Calculated properties

the tantalum molybdenum zirconium silicide TaMoZr2Si4 (Pmmm, orthorhombic) (pressure: 2.5 GPa) was studied in PBEsol, where its average volume per atom equals 15.8 Å^3/atom.
Within PBEsol, LuGa2AlO6 (R3) is found to have an average volume per atom of 10.1 Å^3/atom.
Within PBEsol, the aluminum tantalum oxide AlTaO4 (Cmc2_1, orthorhombic) ((001) biaxial strain, ε = +2.25%) is found to have an average volume per atom of 12.1 Å^3/atom. When unstrained AlTaO4 (C2/m) is measured, the volume is 11.73 Å³/atom (diffraction).
Within PBE, the gold zinc tin oxide Au2ZnSnO4 (P-3m1, trigonal) is found to have an average volume per atom of 14.8 Å^3/atom.
the Ta-Nb-Co compound TaNb3Co8 (R3m, rhombohedral) ((0001) biaxial strain, ε = +1%) was studied in PET-OMat-S (machine-learned potential), where its average volume per atom equals 12.8 Å^3/atom.
Ag (Im-3m) was studied in r2SCAN, where its average volume per atom equals 17.5 Å^3/atom. When Ag (Fm-3m) is measured, the volume is 17.06 Å³/atom (diffraction).
Within LDA, the indium gallium sulfide InGaS3 (Cm, monoclinic) ((010) biaxial strain, ε = -0.75%) is found to have an average volume per atom of 20.2 Å^3/atom.
Within PBE, the tantalum niobium nitride TaNbN2 (Pmm2, orthorhombic) is found to have an average volume per atom of 10.9 Å^3/atom.
the cesium potassium yttrium chloride Cs2KYCl6 (Fm-3m, cubic) was studied in PET-OMat-S (machine-learned potential), where its average volume per atom equals 36.4 Å^3/atom.
Within PET-OMAD-S (machine-learned potential), the zirconium arsenide ZrAs (Fm-3m, cubic) is found to have an average volume per atom of 19.7 Å^3/atom. In the lab, ZrAs (P63/mmc) shows a volume of 20.16 Å³/atom (diffraction).
the tin zinc oxide SnZn4O5 (R3m, rhombohedral) was studied in PBEsol, where its average volume per atom equals 12.8 Å^3/atom.
Sn4SSe7 (P3m1, trigonal) was studied in optB88-vdW, where its average volume per atom equals 26.0 Å^3/atom.
Within PET-OMAD-S (machine-learned potential), the hafnium niobium molybdenum nitride HfNb2Mo3N6 (P-6m2, hexagonal) (P-6m2 chemical order, 0% hetero-pairs) is found to have an average volume per atom of 10.3 Å^3/atom.
Within PBEsol, the strontium calcium zirconium oxide SrCaZr2O6 (P4/mmm, tetragonal) is found to have an average volume per atom of 14.0 Å^3/atom.
the hafnium tin sulfide HfSnS4 (P-4m2, tetragonal) was studied in PBEsol, where its average volume per atom equals 21.0 Å^3/atom.
L10 PtFe was studied in PBEsol (remark: not the ground state; doubtful: the run may have ended in a false, metastable or unconverged electronic or spin state), where its average volume per atom equals 13.4 Å^3/atom. In the lab, PtFe (P4/mmm) shows a volume of 13.80 Å³/atom (diffraction).